DFT results

We ran PET-OMat-S (machine-learned potential) on tetragonal Hf2Ni2AlSb (I-42d, no. 122) and found that its lowest optical phonon at the zone centre (negative if imaginary) is 87.00 cm⁻¹.

When the (100) surface plane of tetragonal HfTaGe (P4/nmm, no. 129) (9.5 Å film) is calculated with HISS+SOC, the calculated band gap is 0.00 eV.

We ran r²SCAN on hexagonal TaNi (P63/mmc, no. 194) and found that its density of states within about 0.4 eV of the Fermi level is 1.041 states/eV per atom.

When substitutional Pb on the Cu site in monoclinic Cu2GeSeTe2 (Cm, no. 8) (1 in 12) is calculated with GGA-PBEsol, the density of states within about 0.4 eV of the Fermi level is 0.345 states/eV per atom.

When tetragonal TiV2MoO10 (P4, no. 75) is calculated with HSE, the calculated widest gap near the Fermi level is 2.599 eV and the calculated gap between filled and empty levels is 2.599 eV.

When substitutional Ti on the Zr site in orthorhombic ZrCoSi (Pnma, no. 62) (1 in 8) is calculated with HSE, the density of states within about 0.4 eV of the Fermi level is 0.458 states/eV per atom.

We ran r²SCAN on TaB (Cmcm) and found that its lattice constant a is 3.281 Å, its lattice constant b is 8.695 Å and its lattice constant c is 3.157 Å. As measured, it has a = 3.275, b = 8.66, c = 3.153 Å (on the paper's own axes).

We ran HSE on hexagonal LaPt4Zn6 (P-6m2, no. 187) and found that its density of states within about 0.4 eV of the Fermi level is 0.305 states/eV per atom.